Simulation summary

[r2SCAN+rVV10] Cs2Sn2O3 (I213): V/N = 25 Å³ per atom; vs measured: Cs2Sn2O3 (Pnma): volume 26.63 Å³/atom (diffraction)
[r2SCAN linear response, Monte Carlo] monoclinic VPS3 (C2/m), transition: Néel: Néel temperature from linear-response theory = 359 K